Simulation summary

Measurements on Si (Fd-3m) find a volume of 20.02 Å³/atom (298 K, diffraction). At the SCAN level, diamond cubic Si (Fd-3m) shows a mean atomic volume of 20.0 Å³/atom. In the lab, LaSb (Fm-3m) shows a bulk modulus of 71.5 GPa (powder, high-pressure X-ray diffraction). At the DFT-PBE level, rocksalt LaSb shows a bulk modulus of 53 GPa. According to DFT (LDA), In5PAs2Sb2 (Cm) has a formation enthalpy of -0.15 eV atom⁻¹. When CuZn (Pm-3m) is measured, the volume is 12.77 Å³/atom (diffraction). At the DFT (r2SCAN) level, β-brass (CuZn) (Pm-3m) shows a mean atomic volume of 12.5 Å³/atom. At the DFT (r2SCAN) level, LaYPt4Si4 (Cmmm) shows a unit-cell parameter a of 6.053 Å, a cell length b of 9.943 Å, a cell length c of 6.043 Å, a ρ of 10.23 g/cm^3, an average nearest-neighbor distance of 2.584 Å and a smallest first-neighbour distance of platinum of 2.405 Å. Experiment gives NiAs (niccolite, P63/mmc) at ambient pressure a band gap of 0 eV (metallic, no gap). According to DFT (r2SCAN), nickeline (NiAs) (P63/mmc) (at 5 GPa) has a calculated Eg of 0.00 eV. At the DFT (r2SCAN) level, ZnGeN2 (P21/c) (remark: doubtful: it includes the strain energy of another functional's geometry) shows a relative energy E_rel (reference: R3m structure) of -119.0 meV per atom. In the lab, CdAl2O4 (Fd-3m) shows a formation enthalpy of -2.838 eV/atom (298 K, Kubaschewski's thermochemical tables). At the DFT-PBEsol level, spinel CdAl2O4 shows a formation enthalpy of -2.54 eV atom⁻¹.